First-principles data

r2SCANh predicts that C$_{10}$H$_{16}$N$_{2}$O$_{8}$Pd (P1) (at 1.5 GPa) has a calculated lowest direct band-gap energy E$_{dir}$ of 3.843 eV.

r2SCAN+D3(BJ) gives C$_{6}$H$_{12}$S$_{2}$ (P$\bar{1}$) (remark: doubtful) a directionally averaged hole effective mass (harmonic mean) of 5.257 m_0.

r2SCAN meta-GGA gives ZrMn$_{6}$AlIn$_{3}$Sn$_{2}$ (P$\bar{6}$m2) (no spin) a calculated band gap of 0.0 eV.

HSE06 hybrid DFT gives Zr3O (R-3c) (+0.75% uniaxial strain along [11-20]) an electronic density of states near the Fermi level (within about 0.2 eV) of 0.259 states/eV per atom, an elastic strain energy of 0.503 meV atom⁻¹ and a uniaxial stress (tension positive) of 1.248 GPa.

DFT-LDA gives Hf$_{3}$Fe (Cmcm) a volume per atom of 18 Å³/atom.

r2SCAN+D3(BJ) gives Pt$_{3}$TeS$_{3}$Se$_{2}$ (P3m1) (-3% biaxial strain in the (0001) plane) an electronic density of states near the Fermi level (within about 0.2 eV) of 0.098 states/eV per atom, an elastic strain energy of 20.31 meV atom⁻¹ and an avg. in-plane stress (+ = tension) of -5.276 GPa.

Experiment gives TaO2 (P42/mnm) a band gap of 0.3 eV (film, spectroscopic ellipsometry). B1WC predicts that TaO2 (I41/a) has a calculated band gap of 1.4 eV.

r2SCAN-L gives SrCu2O3 (Cmmm) (+3% uniaxial strain along [001]) an electronic density of states near the Fermi level (within about 0.2 eV) of 0.322 states/eV per atom.

SOGGA11 predicts that La$_{3}$Cu$_{2}$Zn$_{4}$ (C2/m) (+1.2% shear strain between [100] and [010]) has an electronic density of states near the Fermi level (within about 0.2 eV) of 0.860 states/eV per atom.

vdW-DF3-opt1 gives Cd4Mg3S2Se5 (R3m) a calculated band gap of 0.0 eV.

r2SCAN meta-GGA predicts that ScAg$_{2}$O$_{4}$ (I4$_{1}$/a) (-1% biaxial strain in the (001) plane) has a lattice strain perpendicular to the (001) planes of 0.863 %.

optB88-vdW predicts that Ni3In2Se2 (R-3m) (+2% biaxial strain in the (0001) plane) has an electronic density of states near the Fermi level (within about 0.2 eV) of 0.587 states/eV per atom.